Relaxed structures from a DFT study of Cd on In's site in InSb (F-43m)

They can include metastable forms and reference structures, such as a clean host or a free molecule. Learned potentials proposed many of the starting structures, and made any amorphous part.

A periodic cell (CdIn26Sb27, charge -1), relaxed in r2SCAN+rVV10 with forces of up to 0.14 eV/Å left:
54
Lattice="9.7811 0 -9.7811 0 9.7811 -9.7811 9.7811 9.7811 0" pbc="T T T"
In 13.021 13.027 -19.531
In 16.318 16.318 -19.529
Sb 11.372 11.379 -17.972
Sb 17.956 17.965 -17.956
Sb 14.67 14.669 -17.941
In 13.023 9.819 -16.319
In 9.805 13.02 -16.324
In 16.295 13.043 -16.294
In 13.043 16.292 -16.3
In 19.527 16.32 -16.312
In 16.312 19.529 -16.314
Sb 11.411 8.154 -14.684
Sb 8.143 11.414 -14.684
Sb 14.676 11.395 -14.668
Sb 11.404 14.66 -14.681
Sb 17.939 14.667 -14.667
Sb 14.671 17.93 -14.671
In 9.781 9.785 -13.051
In 13.038 6.529 -13.037
In 16.327 9.811 -13.017
In 6.528 13.043 -13.034
In 13.05 13.041 -13.049
In 19.537 13.022 -13.024
In 9.831 16.312 -13.023
In 16.301 16.293 -13.041
In 13.033 19.533 -13.027
Sb 11.412 4.883 -11.415
Sb 8.149 8.154 -11.411
Sb 14.683 8.152 -11.41
Sb 4.878 11.419 -11.413
Sb 11.411 11.415 -11.411
Sb 17.968 11.385 -11.373
Sb 8.153 14.691 -11.413
Sb 14.67 14.671 -11.405
Sb 11.389 17.969 -11.385
In 9.78 6.511 -9.781
In 6.509 9.784 -9.778
In 13.051 9.783 -9.778
In 16.316 13.026 -9.812
In 9.782 13.055 -9.778
In 13.027 16.322 -9.811
Cd 9.78 19.555 -9.78
Sb 8.145 4.882 -8.151
Sb 11.409 8.151 -8.15
Sb 4.877 8.154 -8.147
Sb 8.151 11.413 -8.149
Sb 14.683 11.416 -8.147
Sb 11.411 14.693 -8.148
In 6.528 6.531 -6.521
In 9.78 9.78 -6.506
In 13.038 13.044 -6.524
Sb 4.891 4.896 -4.889
Sb 8.157 8.145 -4.869
Sb 11.417 11.414 -4.88

A periodic cell (CdIn63Sb64, charge -1), relaxed in r2SCAN+rVV10:
128
Lattice="-13.0415 0 13.0415 0 13.0415 13.0415 -13.0415 13.0415 0" pbc="T T T"
Sb -4.891 4.893 4.89
Sb -8.153 8.158 4.889
Sb -11.414 11.414 4.87
Sb -14.675 14.672 4.87
In -6.521 -0.002 6.52
In -6.521 6.526 6.52
In 0.003 6.517 6.517
In -9.791 9.794 6.511
In -13.043 13.043 6.498
In -16.295 16.296 6.512
Sb -11.407 8.152 8.148
Sb -14.67 11.415 8.143
Sb -8.149 11.409 8.149
Sb -17.934 14.678 8.15
Sb -11.415 14.67 8.143
Sb -14.675 17.934 8.15
Sb -8.151 4.893 8.151
Sb -4.888 8.155 8.153
In -9.789 6.515 9.787
In -13.045 9.778 9.777
In -6.511 9.791 9.789
In -16.305 13.039 9.778
In -9.778 13.045 9.777
In -19.569 16.298 9.789
In -13.038 16.306 9.778
In -16.29 19.575 9.789
Sb -11.41 4.873 11.41
Sb -14.669 8.144 11.414
Sb -8.149 8.151 11.407
Sb -17.94 11.415 11.414
Sb -11.409 11.41 11.409
Sb -4.869 11.412 11.413
Sb -21.21 14.674 11.41
Sb -14.674 14.675 11.41
Sb -8.143 14.669 11.415
Sb -17.929 17.938 11.406
Sb -11.413 17.941 11.414
Sb -14.668 21.216 11.413
In -19.561 6.52 13.038
In -13.043 6.498 13.04
In -16.306 9.778 13.038
In -9.779 9.777 13.044
In -19.584 13.043 13.041
In -13.042 13.041 13.041
In -6.499 13.041 13.042
In -16.305 16.306 13.045
In -9.777 16.306 13.039
In -19.564 19.56 13.044
In -13.041 19.585 13.043
Cd -13.041 26.074 13.042
In -22.84 16.285 13.073
In -16.287 22.836 13.077
Sb -24.478 14.65 14.646
Sb -14.674 4.873 14.671
Sb -11.415 8.143 14.668
Sb -17.935 8.152 14.676
Sb -21.211 11.414 14.671
Sb -14.674 11.41 14.674
Sb -8.143 11.414 14.669
Sb -17.939 14.669 14.669
Sb -11.409 14.675 14.674
Sb -4.872 14.672 14.673
Sb -21.191 17.93 14.666
Sb -14.668 17.94 14.67
Sb -8.151 17.938 14.677
Sb -17.934 21.185 14.668
Sb -11.413 21.218 14.671
Sb -14.656 24.475 14.654
In -16.295 6.514 16.294
In -19.57 9.794 16.295
In -13.038 9.777 16.304
In -16.305 13.044 16.307
In -9.778 13.038 16.305
In -22.84 13.077 16.284
In -26.055 16.282 16.282
In -19.567 16.302 16.305
In -13.044 16.305 16.306
In -6.513 16.297 16.293
In -22.824 19.551 16.301
In -16.304 19.563 16.307
In -9.791 19.577 16.293
In -19.559 22.815 16.302
In -13.08 22.838 16.289
In -16.292 26.047 16.289
Sb -14.675 8.151 17.934
Sb -17.93 11.407 17.938
Sb -11.414 11.413 17.94
Sb -21.19 14.664 17.934
Sb -14.667 14.668 17.941
Sb -8.149 14.677 17.933
Sb -24.461 17.929 17.93
Sb -17.928 17.925 17.934
Sb -11.407 17.937 17.932
Sb -21.194 21.186 17.928
Sb -14.669 21.188 17.938
Sb -17.938 24.451 17.936
In -16.289 9.791 19.575
In -19.56 13.045 19.563
In -13.041 13.04 19.586
In -22.822 16.301 19.554
In -16.302 16.299 19.571
In -9.789 16.296 19.569
In -19.562 19.557 19.562
In -13.045 19.56 19.564
In -22.818 22.816 19.563
In -16.305 22.817 19.561
Sb -14.665 11.41 21.217
Sb -17.928 14.661 21.193
Sb -11.408 14.671 21.211
Sb -21.191 17.923 21.192
Sb -14.663 17.929 21.193
Sb -24.453 21.184 21.186
Sb -17.93 21.187 21.196
Sb -21.186 24.452 21.188
In -16.279 13.072 22.843
In -19.554 16.297 22.82
In -13.071 16.282 22.84
In -22.815 19.562 22.819
In -16.3 19.552 22.822
In -26.04 22.832 22.836
In -19.564 22.817 22.822
In -22.831 26.049 22.834
Sb -14.645 14.65 24.48
Sb -17.934 17.932 24.457
Sb -21.189 21.189 24.458
Sb -24.469 24.477 24.468
In -16.287 16.285 26.049
In -22.837 22.841 26.048

A periodic cell (CdIn26Sb27, charge -1), relaxed in HSE06:
54
Lattice="9.7811 0 -9.7811 0 9.7811 -9.7811 9.7811 9.7811 0" pbc="T T T"
In 13.025 13.029 -19.534
In 16.315 16.315 -19.528
Sb 11.384 11.392 -17.959
Sb 14.669 14.666 -17.937
Sb 17.94 17.95 -17.939
In 13.024 9.818 -16.318
In 9.805 13.025 -16.319
In 16.296 13.043 -16.294
In 13.043 16.293 -16.301
In 19.529 16.316 -16.31
In 16.307 19.535 -16.309
Sb 11.41 8.153 -14.684
Sb 8.144 11.415 -14.682
Sb 14.674 11.398 -14.671
Sb 11.407 14.662 -14.678
Sb 17.936 14.667 -14.668
Sb 14.67 17.926 -14.671
In 9.781 9.785 -13.05
In 13.039 6.532 -13.037
In 16.323 9.813 -13.021
In 6.527 13.047 -13.036
In 13.05 13.041 -13.048
In 19.537 13.027 -13.026
In 9.823 16.311 -13.028
In 16.302 16.295 -13.041
In 13.038 19.537 -13.032
Sb 11.414 4.884 -11.416
Sb 8.15 8.153 -11.411
Sb 14.684 8.152 -11.409
Sb 4.882 11.418 -11.415
Sb 11.41 11.413 -11.411
Sb 17.957 11.397 -11.385
Sb 8.153 14.687 -11.411
Sb 14.672 14.669 -11.407
Sb 11.406 17.951 -11.402
In 9.78 6.511 -9.781
In 6.51 9.785 -9.779
In 13.051 9.783 -9.779
In 16.314 13.029 -9.808
In 9.782 13.054 -9.777
In 13.032 16.317 -9.81
Cd 9.78 19.549 -9.781
Sb 11.409 8.151 -8.151
Sb 8.145 4.883 -8.148
Sb 4.879 8.153 -8.148
Sb 8.151 11.412 -8.149
Sb 14.679 11.416 -8.147
Sb 11.411 14.689 -8.149
In 3.257 3.265 -6.523
In 6.527 6.532 -6.52
In 9.782 9.782 -6.507
Sb 4.891 4.897 -4.889
Sb 8.155 8.149 -4.873
Sb 11.416 11.415 -4.881

A periodic cell (CdIn26Sb27, net moment 1 μB), relaxed in HSE06:
54
Lattice="9.7811 0 -9.7811 0 9.7811 -9.7811 9.7811 9.7811 0" pbc="T T T"
In 13.025 13.036 -19.536
In 16.309 16.316 -19.534
Sb 11.384 11.381 -17.961
Sb 14.667 14.661 -17.933
Sb 17.938 17.934 -17.936
In 13.026 9.82 -16.317
In 9.808 13.033 -16.32
In 16.296 13.046 -16.294
In 19.536 16.317 -16.305
In 16.308 19.557 -16.308
Sb 11.413 8.149 -14.682
Sb 8.15 11.412 -14.678
Sb 14.673 11.395 -14.671
Sb 11.409 14.659 -14.678
Sb 17.932 14.663 -14.666
Sb 14.671 17.922 -14.671
In 6.523 6.525 -13.038
In 13.04 6.537 -13.038
In 3.254 9.776 -13.032
In 9.783 9.787 -13.048
In 16.32 9.818 -13.023
In 13.049 13.046 -13.048
In 19.536 13.036 -13.024
In 9.812 16.314 -13.035
Sb 11.414 4.88 -11.415
Sb 8.153 8.15 -11.408
Sb 14.682 8.148 -11.411
Sb 4.885 11.412 -11.411
Sb 11.412 11.409 -11.412
Sb 17.957 11.386 -11.385
Sb 8.153 14.68 -11.409
Sb 14.675 14.663 -11.41
Sb 11.407 17.933 -11.405
In 9.781 6.515 -9.78
In 6.514 9.787 -9.777
In 13.049 9.786 -9.781
In 16.316 13.037 -9.805
In 9.782 13.054 -9.779
In 13.037 16.318 -9.804
Cd 9.78 19.552 -9.782
Sb 11.408 8.148 -8.152
Sb 14.676 11.412 -8.15
Sb 8.146 4.88 -8.147
Sb 4.881 8.148 -8.148
Sb 8.151 11.408 -8.148
Sb 11.411 14.679 -8.15
In 3.258 3.272 -6.52
In 6.525 6.537 -6.52
In 13.04 6.522 -6.522
In 9.78 9.786 -6.51
Sb 4.891 4.892 -4.889
Sb 8.152 8.147 -4.877
Sb 11.412 11.411 -4.883
In 6.526 3.273 -3.256

A periodic cell (CdIn26Sb27, charge -1), relaxed in DD-RSH-CAM:
54
Lattice="9.7811 0 -9.7811 0 9.7811 -9.7811 9.7811 9.7811 0" pbc="T T T"
In 13.026 13.029 -19.534
In 16.314 16.314 -19.528
Sb 11.385 11.394 -17.959
Sb 14.669 14.666 -17.938
Sb 17.938 17.949 -17.937
In 13.024 9.818 -16.318
In 9.805 13.025 -16.319
In 16.296 13.043 -16.294
In 13.043 16.293 -16.301
In 19.529 16.315 -16.309
In 16.306 19.535 -16.308
Sb 11.411 8.153 -14.685
Sb 8.143 11.415 -14.682
Sb 14.674 11.398 -14.671
Sb 11.407 14.662 -14.679
Sb 17.936 14.667 -14.667
Sb 14.67 17.925 -14.671
In 9.781 9.785 -13.051
In 13.039 6.533 -13.038
In 16.323 9.813 -13.021
In 6.527 13.047 -13.035
In 13.05 13.041 -13.048
In 19.537 13.027 -13.027
In 9.824 16.31 -13.029
In 16.302 16.294 -13.04
In 13.039 19.538 -13.033
Sb 11.414 4.883 -11.416
Sb 8.15 8.154 -11.41
Sb 14.685 8.152 -11.41
Sb 4.882 11.419 -11.415
Sb 11.41 11.413 -11.411
Sb 17.956 11.399 -11.386
Sb 8.153 14.688 -11.411
Sb 14.671 14.669 -11.407
Sb 11.408 17.95 -11.403
In 9.78 6.511 -9.781
In 6.51 9.785 -9.779
In 13.051 9.783 -9.779
In 16.313 13.03 -9.808
In 9.782 13.054 -9.777
In 13.033 16.317 -9.81
Cd 9.779 19.549 -9.781
Sb 11.409 8.151 -8.151
Sb 8.144 4.883 -8.148
Sb 4.878 8.152 -8.147
Sb 8.151 11.412 -8.149
Sb 14.68 11.417 -8.146
Sb 11.412 14.69 -8.148
In 3.257 3.265 -6.523
In 6.527 6.533 -6.52
In 9.781 9.782 -6.507
Sb 4.891 4.897 -4.889
Sb 8.155 8.148 -4.872
Sb 11.417 11.415 -4.881

A periodic cell (CdIn26Sb27, net moment 1 μB), relaxed in DD-RSH-CAM:
54
Lattice="9.7811 0 -9.7811 0 9.7811 -9.7811 9.7811 9.7811 0" pbc="T T T"
In 13.025 13.036 -19.536
In 16.309 16.316 -19.533
Sb 11.385 11.382 -17.961
Sb 14.666 14.661 -17.933
Sb 17.935 17.933 -17.933
In 13.026 9.821 -16.317
In 9.808 13.033 -16.32
In 16.296 13.046 -16.294
In 19.536 16.316 -16.305
In 16.307 19.557 -16.307
Sb 11.413 8.148 -14.683
Sb 8.149 11.412 -14.678
Sb 14.673 11.395 -14.671
Sb 11.409 14.659 -14.678
Sb 17.932 14.662 -14.666
Sb 14.671 17.922 -14.671
In 6.523 6.525 -13.038
In 13.04 6.537 -13.038
In 3.256 9.776 -13.033
In 9.783 9.787 -13.049
In 16.32 9.818 -13.023
In 13.049 13.046 -13.048
In 19.536 13.036 -13.025
In 9.813 16.313 -13.035
Sb 11.415 4.879 -11.416
Sb 14.683 8.148 -11.411
Sb 8.153 8.15 -11.408
Sb 4.885 11.413 -11.411
Sb 11.412 11.409 -11.411
Sb 17.956 11.388 -11.385
Sb 8.153 14.68 -11.41
Sb 14.675 14.663 -11.41
Sb 11.41 17.932 -11.408
In 9.781 6.515 -9.78
In 6.513 9.787 -9.777
In 13.049 9.786 -9.782
In 16.316 13.038 -9.806
In 9.782 13.055 -9.779
In 13.037 16.317 -9.804
Cd 9.78 19.549 -9.782
Sb 11.408 8.149 -8.152
Sb 8.146 4.879 -8.146
Sb 4.88 8.148 -8.147
Sb 8.151 11.408 -8.149
Sb 14.676 11.413 -8.15
Sb 11.412 14.68 -8.149
In 3.258 3.272 -6.52
In 6.525 6.537 -6.52
In 13.04 6.522 -6.522
In 9.78 9.786 -6.51
Sb 4.891 4.892 -4.889
Sb 8.152 8.146 -4.876
Sb 11.412 11.412 -4.883
In 6.526 3.273 -3.256
